Within r2SCAN+D3(BJ), Al₂SnSe [I4̄2d, #122] (remark: doubtful) is found to have a hole eff. mass (directional harmonic avg.) of 0.489 m₀.
MgCd₅Te₆ [C222, #21] (+3% shear, axes [010] and [001]) was studied in PBEsol (remark: without LO-TO splitting), where its top zone-centre optical mode equals 248 cm⁻¹.
IrPt₄ [I4/m, #87] (+2% uniaxial strain parallel to [110]) was studied in SCAN, where its mean density of states in a window of roughly ±0.2 eV centred on EF equals 1.320 states/eV per atom, its E_strain equals 3.345 meV atom⁻¹ and its applied uniaxial stress (σ > 0 for tension) equals 3.303 GPa.
InGa₂AlP₄ [Cm, #8] was studied in r2SCAN (remark: without LO-TO splitting), where its top zone-centre optical mode equals 433 cm⁻¹.
3R-NbSe2 [R3m] (-1.5% uniaxial strain along [11-20]) was studied in optB88-vdW, where its mean density of states in a window of roughly ±0.2 eV centred on EF equals 0.967 states/eV per atom, its average Fermi velocity equals 2.225 10⁵ m/s, its E_strain equals 1.981 meV atom⁻¹ and its applied uniaxial stress (σ > 0 for tension) equals -1.896 GPa.
Within mBJ, CrAlCl6 [R-3] is found to have a conduction-band effective mass of 1.56 m₀.
YAgTe₂ [C2/m, #12] was studied in PET-OMAD-S (machine-learned potential), where its formation energy from the elements equals -0.9 eV atom⁻¹.
Cd2SnO4 [Pbam] was studied in r2SCAN, where its mean atomic volume equals 13 Å3/atom. Measurements on Cd2SnO4 (Pbam) find a volume of 12.51 Å³/atom (diffraction).
Within PET-OMat-S (machine-learned potential), MgCdSSe [P6₃mc, #186] is found to have a Voigt–Reuss–Hill shear modulus of 16.72 GPa, a VRH-averaged elastic modulus E of 44.94 GPa, a c11 of 71.07 GPa, a c12 of 39.71 GPa, a c13 of 32.38 GPa and a c33 of 81.97 GPa.
LaYAuZn [P4mm] was studied in N12 (remark: without LO-TO splitting), where its top zone-centre optical mode equals 143 cm⁻¹.
Within MACE-MPA-0 (machine-learned potential), Nb₄VC₂N₃ [P6̄m2, #187] is found to have a frequency of the lowest Γ-point optical mode (negative values denote imaginary frequencies) of 87.99 cm⁻¹.
TiAgAl [P6₃/mmc, #194] was studied in TPSS, where its mean atomic volume equals 16 Å3/atom.
CGe₂Si₂ [Imm2, #44] was studied in HSE06, where its computed energy gap equals 0.0 eV.
Within rVV10, AgHSe [Aem2] (+3% biaxial strain in the (100) plane) is found to have a computed minimum vertical band gap of 1.679 eV.
ZrTi3Ta4Si4 [I4mm] was studied in PET-OMat-S (machine-learned potential), where its mean atomic volume equals 17 Å3/atom.
Within rev-vdW-DF2, Mg₂Ni₄AsP₃ [Amm2, #38] (+1.8% shear, axes [100] and [001]) is found to have a mean density of states in a window of roughly ±0.2 eV centred on EF of 0.438 states/eV per atom.
BaMg₄Sn₂Si [P4/mmm, #123] was studied in PBEsol, where its mean atomic volume equals 26 Å3/atom.
Within r2SCAN, In₄AlN₅ [I4̄m2, #119] is found to have a frequency of the lowest Γ-point optical mode (negative values denote imaginary frequencies) of 84.11 cm⁻¹.
LaScSe2 [P4/mmm] was studied in r2SCAN+rVV10, where its formation energy from the elements equals -1.9 eV atom⁻¹.
Within PBEsol, In₄PSb₃ [P4̄m2, #115] is found to have a mean atomic volume of 32 Å3/atom.
wurtzite GaAs [P63mc] (+2.25% shear strain between [0001] and [11-20]) was studied in r2SCAN (remark: without LO-TO splitting), where its top zone-centre optical mode equals 266 cm⁻¹. When GaAs (P63mc) is measured, the highest zone-centre phonon is 267 cm⁻¹ (nanostructure, Raman scattering at room temperature).
Within r2SCAN+D3(BJ), VTe₂ [R3m, #160] is found to have a cell length a of 3.614 Å, a unit cell dimension c of 20.50 Å, a density of 6.579 g/cm^3 and a nearest-neighbor distance averaged over all atoms of 2.705 Å.
LaYAgZn [F4̄3m, #216] was studied in HSE06, where its frequency of the lowest Γ-point optical mode (negative values denote imaginary frequencies) equals 73.15 cm⁻¹.
Within LDA, CdHfN₂ [R3̄m, #166] (-1.6% biaxial strain parallel to (0001)) is found to have a mean atomic volume of 12 Å3/atom.
Within PBEsol, SrBi₂HfO₆ [R3, #146] (remark: without LO-TO splitting) is found to have a top zone-centre optical mode of 614 cm⁻¹.
Cs₂Na₃LiBiAs [Pm, #6] was studied in r2SCAN, where its hole eff. mass (directional harmonic avg.) equals 0.711 m₀.
MgHgSn₂P₄ [I4̄, #82] (-0.8% uniaxial strain parallel to [001]) was studied in PBEsol (remark: without LO-TO splitting), where its top zone-centre optical mode equals 362 cm⁻¹.
LaSc3N4 [P4/mmm] was studied in HSE06, where its computed energy gap equals 0.0 eV.
Within WC, L12 FePd₃ [Pm3̄m, #221] is found to have a mean density of states in a window of roughly ±0.2 eV centred on EF of 0.868 states/eV per atom, a spin polarization near the Fermi level of -50.16 % and a highest spin magnetic moment among all atomic sites of 3.322 μB. Experiment gives it an ordered moment of 3 μB (Cu3Au (L1_2) type, ordered, for Fe, extrapolated to 0 K, neutron diffraction and magnetization).
BaSrCa₂P₂O [I4mm, #107] (-1% uniaxial strain parallel to [001]) was studied in HSE06 (remark: without LO-TO splitting), where its top zone-centre optical mode equals 377 cm⁻¹.
MnLi₅ [Cmmm, #65] (at the lattice parameters of MnPt₅) was studied in HSEsol, where its computed energy gap equals 0.0 eV.
Ti₂N [P3̄m1, #164] was studied in r2SCAN, where its cell length a equals 2.992 Å, its unit cell dimension c equals 4.778 Å, its density equals 4.920 g/cm^3, its nearest-neighbor distance averaged over all atoms equals 2.089 Å, its smallest first-neighbour distance of nitrogen equals 2.089 Å and its longest center-to-vertex distance in the N coordination polyhedron equals 2.089 Å. Experiment gives Ti2N (P42/mnm) a density of 4.91 g/cm³ (X-ray density).